Computed values

r²SCANh run on Ag8Cd16Ga7AsS32 (Cm) finished: theoretical fundamental gap including spin–orbit effects = 1.59 eV, D_calc = 4.68 g/cc, formation energy ΔEcp relative to the most competing phases = 20 meV/atom
HSE06 run on BaSr3Ti4O12 (I4mm, No. 107) finished: theoretical fundamental gap including spin–orbit effects = 3.38 eV, D_calc = 5.38 g/cc, formation energy ΔEcp relative to the most competing phases = 5 meV/atom; vs experiment: Ba0.25Sr0.75TiO3 (alloy, Pm-3m): band gap 3.4 eV (film, UV-vis spectrophotometry)
r²SCANh run on Bi3GaTa12O36 (Cm) finished: theoretical fundamental gap including spin–orbit effects = 4.09 eV, D_calc = 8.61 g/cc, formation energy ΔEcp relative to the most competing phases = 50 meV/atom
r²SCANh run on Ti12Sn3O30(NO2) (C2) finished: theoretical fundamental gap including spin–orbit effects = 2.51 eV, D_calc = 4.73 g/cc, formation energy ΔEcp relative to the most competing phases = 92 meV/atom
r²SCANh run on Al16Si8Se7S (I-4) finished: theoretical fundamental gap including spin–orbit effects = 1.87 eV, D_calc = 2.79 g/cc, formation energy ΔEcp relative to the most competing phases = 71 meV/atom
HSE06 run on Gd15Bi16InO48 (R3, No. 146) finished: theoretical fundamental gap including spin–orbit effects = 3.55 eV
r²SCANh run on LaSc17Ir6O36 (P1) finished: theoretical fundamental gap including spin–orbit effects = 3.27 eV, D_calc = 6.14 g/cc, formation energy ΔEcp relative to the most competing phases = 67 meV/atom
r²SCANh run on Zn16Nb7AsN24 (Pm, No. 6) finished: theoretical fundamental gap including spin–orbit effects = 3.12 eV, D_calc = 5.89 g/cc, formation energy ΔEcp relative to the most competing phases = 3 meV/atom
HSE06+D3 run on GaB31N32 (Imm2, No. 44) finished: theoretical fundamental gap including spin–orbit effects = 5.64 eV, D_calc = 2.47 g/cc, formation energy ΔEcp relative to the most competing phases = 83 meV/atom
r²SCANh run on Ca15SnGe16O48 (Cm, No. 8) finished: theoretical fundamental gap including spin–orbit effects = 1.93 eV, D_calc = 5.34 g/cc, formation energy ΔEcp relative to the most competing phases = 89 meV/atom
HSE06+D3 run on Ga36TeSe35 (P3m1, No. 156) finished: theoretical fundamental gap including spin–orbit effects = 1.69 eV, D_calc = 5.23 g/cc, formation energy ΔEcp relative to the most competing phases = 2 meV/atom
r²SCANh run on Ca24ZrTi3O32 (Pm-3m, No. 221) finished: theoretical fundamental gap including spin–orbit effects = 4.99 eV, D_calc = 3.38 g/cc, formation energy ΔEcp relative to the most competing phases = 14 meV/atom
r²SCANh run on Ga16Al16As31P (Fmm2, No. 42) finished: theoretical fundamental gap including spin–orbit effects = 1.88 eV, D_calc = 4.47 g/cc, formation energy ΔEcp relative to the most competing phases = 6 meV/atom
r²SCANh run on Mg15CdSe8S8 (Fmm2) finished: theoretical fundamental gap including spin–orbit effects = 3.74 eV, D_calc = 2.89 g/cc, formation energy ΔEcp relative to the most competing phases = 30 meV/atom
HSE06 run on Ga8P8TeSe31 (P1) finished: theoretical fundamental gap including spin–orbit effects = 2.01 eV
HSE06 run on Nb(NS2)8(AsF6)7F6 (C2/m, No. 12) finished: theoretical fundamental gap including spin–orbit effects = 3.34 eV
r²SCANh run on Sr20Au7ScO32 (I-42m, No. 121) finished: theoretical fundamental gap including spin–orbit effects = 2.79 eV, D_calc = 6.80 g/cc, formation energy ΔEcp relative to the most competing phases = 33 meV/atom
HSE06 run on In8SbAs7 (F-43m, No. 216) finished: theoretical fundamental gap including spin–orbit effects = 0.07 eV
HSE06 run on KBi5Nb4O18 (Cm, No. 8) finished: theoretical fundamental gap including spin–orbit effects = 3.90 eV, D_calc = 7.32 g/cc, formation energy ΔEcp relative to the most competing phases = 5 meV/atom
r²SCANh run on Zn11GeMo12O48 (C2, No. 5) finished: theoretical fundamental gap including spin–orbit effects = 1.11 eV, D_calc = 5.82 g/cc, formation energy ΔEcp relative to the most competing phases = 23 meV/atom
HSE06 run on Ga32Al15O69(BO3) (P3, No. 143) finished: theoretical fundamental gap including spin–orbit effects = 5.16 eV
r²SCANh run on Ag16SnSi7S24 (P1, No. 1) finished: theoretical fundamental gap including spin–orbit effects = 2.27 eV, D_calc = 4.44 g/cc, formation energy ΔEcp relative to the most competing phases = 10 meV/atom
r²SCANh run on Ga24TiGe5O48 (P2/m, No. 10) finished: theoretical fundamental gap including spin–orbit effects = 4.05 eV, D_calc = 5.62 g/cc, formation energy ΔEcp relative to the most competing phases = 4 meV/atom
r²SCANh run on KY18Cu5Si6S42 (R3) finished: theoretical fundamental gap including spin–orbit effects = 2.73 eV, D_calc = 3.93 g/cc, formation energy ΔEcp relative to the most competing phases = 51 meV/atom
HSEsol run on PbMg3Zn12Te16 (I-4m2, No. 119) finished: theoretical fundamental gap including spin–orbit effects = 1.03 eV, D_calc = 5.40 g/cc, formation energy ΔEcp relative to the most competing phases = 48 meV/atom
HSE06 (with r²SCAN's spin-orbit coupling added) run on Sr4BiAsO (I4mm), gap: HSE06, wavelength: 589, thickness: 500 finished: theoretical fundamental gap including spin–orbit effects = 1.27 eV, theoretical band gap indirectness with SOC (E_dir − Eg) = 0.05 eV
r²SCANh run on HfZr7O8Se8 (R3, No. 146) finished: theoretical fundamental gap including spin–orbit effects = 2.85 eV, D_calc = 6.61 g/cc, formation energy ΔEcp relative to the most competing phases = 46 meV/atom
r²SCANh run on ScIn8Ga16Al7O48 (C2, No. 5) finished: theoretical fundamental gap including spin–orbit effects = 3.71 eV, D_calc = 5.70 g/cc, formation energy ΔEcp relative to the most competing phases = 41 meV/atom
r²SCANh run on PrY17Ir6O36 (P1, No. 1) (remark: 4f levels left out) finished: theoretical fundamental gap including spin–orbit effects = 3.30 eV
r²SCANh run on LuIn24Al7N32 (P1, No. 1) finished: theoretical fundamental gap including spin–orbit effects = 1.43 eV, D_calc = 6.50 g/cc, formation energy ΔEcp relative to the most competing phases = 66 meV/atom
B3LYP run on Cu16GaAl15Se24S8 (P1, No. 1) finished: theoretical fundamental gap including spin–orbit effects = 2.52 eV, D_calc = 4.29 g/cc, formation energy ΔEcp relative to the most competing phases = 7 meV/atom
HSE06 run on Sr8BeMn3Ge8O4S24 (I-4, No. 82) finished: theoretical fundamental gap including spin–orbit effects = 3.36 eV